crystal, symmetry, measured, functional, calculated bandgap energy [eV]
AgScO2, P3m1, "AgScO2 (R-3m): optical gap = 3.8 eV (powder, diffuse reflectance)", r2SCAN, 1.03
CsCd4P3, R-3m, -, r2SCAN, 0.32